{"formula": "tetragonal CsN3", "sg": "I4/mcm", "xc": "HSE06", "electronic permittivity": 2.52, "refractive index": 1.59, "birefringence": 0.175, "reflectance below the gap": 0.052, "electronic polarisability [Å³ per formula unit]": 7.02}
{"formula": "tetragonal silicon(IV) sulfide", "xc": "r²SCAN", "electronic permittivity": 4.85, "ionic permittivity": 2.22, "refractive index": 2.20, "birefringence": 0.025, "reflectance below the gap": 0.141, "electronic polarisability [Å³ per formula unit]": 8.99}
{"formula": "BaO8S2Zn", "sg": "P-3", "xc": "r²SCAN", "electronic permittivity": 2.72, "ionic permittivity": 5.68, "refractive index": 1.65, "birefringence": 0.008, "reflectance below the gap": 0.060, "electronic polarisability [Å³ per formula unit]": 13.9}
{"formula": "CsC4O3SF9", "sg": "P21", "xc": "HSE06", "electronic permittivity": 2.02, "refractive index": 1.42, "birefringence": 0.011, "reflectance below the gap": 0.030, "electronic polarisability [Å³ per formula unit]": 15.3}
{"formula": "O9S2U", "sg": "P-1", "xc": "HSE06", "electronic permittivity": 2.62, "refractive index": 1.62, "birefringence": 0.049, "reflectance below the gap": 0.056, "electronic polarisability [Å³ per formula unit]": 14.4}
{"formula": "MnRuSbTi", "sg": "F-43m", "xc": "r²SCAN", "electronic permittivity": 26.6, "ionic permittivity": 30.8, "refractive index": 5.16, "birefringence": 0.000, "reflectance below the gap": 0.456, "electronic polarisability [Å³ per formula unit]": 12.4}
{"formula": "sulvanite-type copper vanadium selenide", "xc": "r²SCAN", "electronic permittivity": 7.73, "ionic permittivity": 0.41, "refractive index": 2.78, "birefringence": 0.000, "reflectance below the gap": 0.222, "electronic polarisability [Å³ per formula unit]": 28.7}
{"formula": "Cu3Ga3SiSe8", "sg": "P-4", "xc": "r²SCAN", "electronic permittivity": 8.30, "ionic permittivity": 2.32, "refractive index": 2.88, "birefringence": 0.005, "reflectance below the gap": 0.235, "electronic polarisability [Å³ per formula unit]": 57.0}
{"formula": "LiMnO4·3H2O", "sg": "P63mc", "xc": "r²SCAN and r²SCAN+rVV10", "electronic permittivity": 2.95, "ionic permittivity": 3.14, "refractive index": 1.72, "birefringence": 0.072, "reflectance below the gap": 0.070, "electronic polarisability [Å³ per formula unit]": 12.3}
{"formula": "Mg2O8Ti3", "sg": "P63mc", "xc": "HSE06", "electronic permittivity": 4.19, "refractive index": 2.05, "birefringence": 0.387, "reflectance below the gap": 0.118, "electronic polarisability [Å³ per formula unit]": 17.4}
{"formula": "BiScTe3", "sg": "R3m", "xc": "HSE06", "electronic permittivity": 13.8, "refractive index": 3.72, "birefringence": 0.502, "reflectance below the gap": 0.332, "electronic polarisability [Å³ per formula unit]": 31.2}
{"formula": "CSi7", "sg": "P-43m", "xc": "HSE06", "electronic permittivity": 11.7, "refractive index": 3.42, "birefringence": 0.000, "reflectance below the gap": 0.300, "electronic polarisability [Å³ per formula unit]": 25.8}
{"formula": "ClO3SeTb", "sg": "Pnma", "xc": "HSE06", "electronic permittivity": 3.05, "refractive index": 1.75, "birefringence": 0.092, "reflectance below the gap": 0.074, "electronic polarisability [Å³ per formula unit]": 10.9}
{"formula": "O7Si2V2", "sg": "P-1", "xc": "r²SCAN+U and HSE06", "electronic permittivity": 3.54, "ionic permittivity": 5.87, "refractive index": 1.88, "birefringence": 0.125, "reflectance below the gap": 0.094, "electronic polarisability [Å³ per formula unit]": 13.0}
{"formula": "AlF6GaZn", "sg": "P312", "xc": "HSE06", "electronic permittivity": 2.29, "refractive index": 1.51, "birefringence": 0.003, "reflectance below the gap": 0.042, "electronic polarisability [Å³ per formula unit]": 9.24}
{"formula": "La2Ni2O5", "sg": "C2/c", "xc": "PBEsol+U", "electronic permittivity": 5.81, "ionic permittivity": 15.7, "refractive index": 2.41, "birefringence": 0.134, "reflectance below the gap": 0.171, "electronic polarisability [Å³ per formula unit]": 16.7}
{"formula": "GeKPrSe4", "sg": "P21", "xc": "r²SCAN and r²SCAN+rVV10", "electronic permittivity": 5.40, "ionic permittivity": 4.79, "refractive index": 2.32, "birefringence": 0.341, "reflectance below the gap": 0.159, "electronic polarisability [Å³ per formula unit]": 29.0}
{"formula": "Sr2Nb2O7", "sg": "Cmcm", "measured": "Sr2Nb2O7 (Cmc21): refractive index 2.17 (at 589 nm, greatest principal value)", "xc": "HSE06", "electronic permittivity": 4.20, "refractive index": 2.05, "birefringence": 0.098, "reflectance below the gap": 0.118, "electronic polarisability [Å³ per formula unit]": 19.0}
{"formula": "Rb2LiVO4", "sg": "Cmc21", "xc": "r²SCAN", "electronic permittivity": 2.77, "ionic permittivity": 4.62, "refractive index": 1.66, "birefringence": 0.026, "reflectance below the gap": 0.062, "electronic polarisability [Å³ per formula unit]": 11.9}
{"formula": "BaCaF6Zn", "sg": "Imma", "xc": "HSE06", "electronic permittivity": 2.23, "refractive index": 1.49, "birefringence": 0.031, "reflectance below the gap": 0.039, "electronic polarisability [Å³ per formula unit]": 9.18}
{"formula": "thorium(IV) selenide", "sg": "Pnma", "xc": "HSE06", "electronic permittivity": 9.34, "refractive index": 3.06, "birefringence": 0.008, "reflectance below the gap": 0.257, "electronic polarisability [Å³ per formula unit]": 13.4}
{"formula": "NiO8S2", "sg": "C2/m", "xc": "r²SCAN+U+rVV10 and PBEsol+U", "electronic permittivity": 7.46, "ionic permittivity": 5.07, "refractive index": 2.73, "birefringence": 2.231, "reflectance below the gap": 0.215, "electronic polarisability [Å³ per formula unit]": 21.9}
{"formula": "Ag5F8La", "sg": "I-4m2", "xc": "HSE06", "electronic permittivity": 2.94, "refractive index": 1.72, "birefringence": 0.012, "reflectance below the gap": 0.070, "electronic polarisability [Å³ per formula unit]": 20.1}
{"formula": "Cu6TaVS8", "sg": "P-4m2", "xc": "HSE06", "electronic permittivity": 5.58, "refractive index": 2.36, "birefringence": 0.003, "reflectance below the gap": 0.164, "electronic polarisability [Å³ per formula unit]": 46.3}
{"formula": "CdCu2S4Si", "sg": "I-42m", "xc": "r²SCAN", "electronic permittivity": 6.81, "ionic permittivity": 2.70, "refractive index": 2.61, "birefringence": 0.003, "reflectance below the gap": 0.199, "electronic polarisability [Å³ per formula unit]": 24.0}
{"formula": "BaP2O6", "sg": "P212121", "measured": "BaP2O6 (amorphous): refractive index 1.585 (at 589.3 nm, melt-quenched glass, nominal batch composition)", "xc": "r²SCAN", "electronic permittivity": 2.66, "ionic permittivity": 5.00, "refractive index": 1.63, "birefringence": 0.005, "reflectance below the gap": 0.057, "electronic polarisability [Å³ per formula unit]": 10.8}
{"formula": "beryllium aluminium silicate", "sg": "P6/mcc", "measured": "refractive index 1.56 (beryl, at 589 nm, birefringent), size of the birefringence 0.006 (beryl, aquamarine and emerald)", "xc": "r²SCAN", "electronic permittivity": 2.42, "ionic permittivity": 2.84, "refractive index": 1.56, "birefringence": 0.002, "reflectance below the gap": 0.047, "electronic polarisability [Å³ per formula unit]": 26.0}
{"formula": "NaO2Pr", "sg": "I41/amd", "xc": "HSE06", "electronic permittivity": 3.47, "refractive index": 1.86, "birefringence": 0.011, "reflectance below the gap": 0.091, "electronic polarisability [Å³ per formula unit]": 6.87}
{"formula": "K3LuO7Si2", "sg": "P63/mmc", "xc": "r²SCAN", "remark": "has imaginary modes", "electronic permittivity": 2.64, "refractive index": 1.62, "birefringence": 0.010, "reflectance below the gap": 0.056, "electronic polarisability [Å³ per formula unit]": 16.7, "highest polar longitudinal frequency [cm-1]": 1102}
{"formula": "β-copper tetraiodomercurate", "measured": "Cu2HgI4 (I-42m): refractive index 2.168 (film, at 1064 nm)", "xc": "r²SCAN and r²SCAN+rVV10", "electronic permittivity": 6.47, "ionic permittivity": 2.75, "refractive index": 2.54, "birefringence": 0.034, "reflectance below the gap": 0.190, "electronic polarisability [Å³ per formula unit]": 34.6}
{"formula": "CaO10V4", "sg": "Pmm2", "xc": "r²SCAN+U and HSE06", "electronic permittivity": 4.02, "ionic permittivity": 8.05, "refractive index": 2.01, "birefringence": 0.268, "reflectance below the gap": 0.112, "electronic polarisability [Å³ per formula unit]": 23.3}
{"formula": "Ba3C3N3Rh", "sg": "P63/m", "xc": "HSE06", "electronic permittivity": 5.87, "refractive index": 2.42, "birefringence": 0.162, "reflectance below the gap": 0.173, "electronic polarisability [Å³ per formula unit]": 32.0}